ordered Zr0.75Ti0.25O2 (Amm2), uniaxially strained by -0.5% along [100]
functional: rigid-ion Morse (force field)
remark: doubtful
atomic volume: 11 Å³ per atom

WTiCN (P-3m1), +1.5% biaxial strain in the (0001) plane
functional: DFT (PBEsol)
atomic volume: 10 Å³ per atom

Hf2Mo3N8Ti3 (Pm), uniaxially strained by +0.5% along [001]
functional: DFT (PBE)
atomic volume: 11 Å³ per atom

Co3PtRuSi10 (Imm2)
functional: MACE-MPA-0 (machine-learned potential)
atomic volume: 14 Å³ per atom

ordered Sn0.25Si0.75C (Cm)
functional: GFN1-xTB (tight binding)
atomic volume: 12 Å³ per atom

CuSi4Ti2Zn (P-4m2), (110)-plane biaxial strain: +2.4%
functional: PET-OMAD-S (machine-learned potential)
atomic volume: 14 Å³ per atom

Al2Mo (P4/mmm)
functional: EAM (force field)
atomic volume: 22 Å³ per atom

ZnCd3Se2Te2 (P3m1)
functional: SevenNet-0 (machine-learned potential)
atomic volume: 31 Å³ per atom

CoGe2Ni (Pmc21)
functional: DFT (r2SCAN)
atomic volume: 13 Å³ per atom

manganese metasilicate (MnSiO3) (R3c), under 2.5 GPa
functional: MACE-MPA-0 (machine-learned potential)
atomic volume: 9 Å³ per atom
experiment: MnSiO3 (P-1) at ambient pressure: volume = 11.50 Å³/atom (diffraction)

AgEu6In (P-6m2)
functional: PET-OMat-S (machine-learned potential)
atomic volume: 34 Å³ per atom

Na2O6SnTe (R-3)
functional: DFT (PBE)
atomic volume: 12 Å³ per atom
experiment: Na2O6SnTe (P21/c): volume = 11.35 Å³/atom (diffraction)

MgO6Sn5 (P4mm), (001)-plane biaxial strain: +0.8%
functional: PET-OMat-S+D3(BJ) (machine-learned potential)
atomic volume: 17 Å³ per atom

ordered Cd0.25Zn0.75S (P3m1)
functional: DFT (r2SCAN)
atomic volume: 21 Å³ per atom

C2MoSi (P63mc)
functional: PET-MAD-S 1.6 (machine-learned potential)
atomic volume: 12 Å³ per atom

HfMn6Sn6 (P6/mmm), uniaxially strained by -1.5% along [0001]
functional: PET-OMat-S (machine-learned potential)
atomic volume: 17 Å³ per atom

Pd3Co5Si8 (Cm)
functional: MACE-MPA-0 (machine-learned potential)
atomic volume: 13 Å³ per atom

Co3Ni3TiW (Pmm2)
functional: PET-OMat-S (machine-learned potential)
atomic volume: 12 Å³ per atom

BaO6Ru2Sr (Fm-3m)
functional: DFT (PBE)
atomic volume: 13 Å³ per atom

Cd2HgTe3 (I-4m2)
functional: PET-OMAD-S (machine-learned potential)
atomic volume: 34 Å³ per atom

Li3AsO4 (Pmn21)
functional: MACE-MPA-0 (machine-learned potential)
atomic volume: 11 Å³ per atom

ZnSbAsO (P4/nmm), at 3 GPa
functional: MACE-MPA-0 (machine-learned potential)
atomic volume: 17 Å³ per atom

Bi2ScAlO6 (R3)
functional: DFT (PBEsol)
atomic volume: 12 Å³ per atom

N3Sc2Y (Immm), uniaxially strained by -0.5% along [100]
functional: DFT (PBEsol)
atomic volume: 12 Å³ per atom

Ru3Si2Y (P6/mmm), (11-20)-plane biaxial strain: -1.5%
functional: MACE-MPA-0 (machine-learned potential)
atomic volume: 16 Å³ per atom

As5In6P (Cm), (100)-plane biaxial strain: -1.5%
functional: DFT (PBEsol)
atomic volume: 27 Å³ per atom

In3Sn (Cm)
functional: BLYP
atomic volume: 35 Å³ per atom

AuLi3 (Fm-3m)
functional: revPBE
atomic volume: 16 Å³ per atom
experiment: volume = 15.64 Å³/atom (diffraction)

As2GeS2Te2 (Imm2), under 1 GPa
functional: DFT (r2SCAN)
atomic volume: 25 Å³ per atom

ordered PbS0.2Se0.8 (I4/mmm), (110)-plane biaxial strain: -1.5%
functional: DFT (PBE)
atomic volume: 29 Å³ per atom

Ge2Si2TiV (C2)
functional: optB88-vdW
atomic volume: 15 Å³ per atom

titanium dioxide (TiO2) (P6422), (0001)-plane biaxial strain: -1%
functional: DFT-LDA
atomic volume: 19 Å³ per atom
experiment: unstrained TiO2 (P42/mnm): volume = 10.39 Å³/atom (diffraction)